With DFT (r2SCAN), we obtain for Sc6MnIr5 (Cmmm) a Sc 3d electron count per atom (filled states) of 1.9, a centre of gravity of the occupied Sc 3d states with respect to the Fermi energy of -2.88 eV, a Mn 3d electron count per atom (filled states) of 5.5, a centre of gravity of the occupied Mn 3d states with respect to the Fermi energy of -3.74 eV, an Ir 5d electron count per atom (filled states) of 8.1 and a centre of gravity of the occupied Ir 5d states with respect to the Fermi energy of -3.14 eV. With r²SCAN+rVV10, we obtain for C13H13NO3S (P21) a C 2p electron count per atom (filled states) of 2.9, a DOS-weighted average of E − E_VBM over occupied C 2p states of -4.59 eV, a H 1s electron count per atom (filled states) of 0.7, a DOS-weighted average of E − E_VBM over occupied H 1s states of -5.52 eV, an O 2p electron count per atom (filled states) of 4.6 and a DOS-weighted average of E − E_VBM over occupied O 2p states of -3.82 eV. Calculations on CaMg3Zn8 (P3m1) with DFT (r2SCAN) yield an absorption cross section per particle volume (C_abs/V) for a small sphere immersed in water, 400 to 700 nm of 9.1 μm²/μm³ and an absorption cross section per particle volume (C_abs/V) for a small sphere immersed in water, 700 to 1350 nm of 2.7 μm²/μm³. With DFT (r2SCAN), we obtain for TiPd2CuAu (P21/m) an EFG tensor eigenvalue Vzz for Ti of 1.23 ×10²¹ V/m², a ηQ(Ti) of 0.76, an abs(CQ) for Ti of 7.32 MHz, a maximum titanium nuclear quadrupole resonance (NQR) frequency of 1.47 MHz, an EFG tensor eigenvalue Vzz for Cu of -1.66 ×10²¹ V/m² and a ηQ(Cu) of 0.30. With r²SCAN+rVV10, we obtain for C13H12ClCuN9S (Cmc21) an avg. Bader vol. (Cu) of 10.6 Å³, an avg. Bader vol. (C) of 9.0 Å³, an avg. Bader vol. (N) of 13.8 Å³, an avg. Bader vol. (H) of 4.7 Å³, an avg. Bader vol. (S) of 31.5 Å³ and an avg. Bader vol. (Cl) of 34.1 Å³. With r²SCAN+rVV10, we obtain for Rb2MgZnP2 (Ibam) an E_form of -0.6 eV/atom. Calculations on Au2SnBi (R-3m) with DFT (r2SCAN) yield a mean atomic volume of 24 Å3/atom. Calculations on CsK5O2I2 (Cmmm) with r²SCAN+rVV10 yield a Cs 5p electron count per atom (filled states) of 5.9, a DOS-weighted average of E − E_VBM over occupied Cs 5p states of -9.23 eV, a K 3p electron count per atom (filled states) of 6.0, a DOS-weighted average of E − E_VBM over occupied K 3p states of -14.37 eV, an O 2p electron count per atom (filled states) of 5.4 and a DOS-weighted average of E − E_VBM over occupied O 2p states of -0.67 eV. With DFT (r2SCAN), we obtain for Pd5PbSb (P4/mmm) a shortest Pd–Sb distance of 2.65 Å and a shortest Pd–Pb distance of 2.89 Å. With DFT (r2SCAN), we obtain for Y6IrCu5 (Cmmm) an average Bader charge of Y of 1.54 e, an average Bader charge of Ir of -2.39 e and an average Bader charge of Cu of -1.38 e. Calculations on LaIrSb (I41md) with r²SCAN+rVV10 yield a mean atomic volume of 25 Å3/atom. With r²SCAN+U, we obtain for Li2CoCl4 (P2/m) an AFM–PM transition temperature TN of 10 K, a mean-field critical temperature of 18 K, a Weiss temperature of 7.6 K, a magnon bandwidth W of 5.4 meV, a maximum spin-wave velocity of 0.91 km/s and a slowest magnon speed of 0.35 km/s. In experiments on Li2CoCl4 (Cmmm), the Néel temperature is 6.8 K (by magnetic susceptibility, on a powder).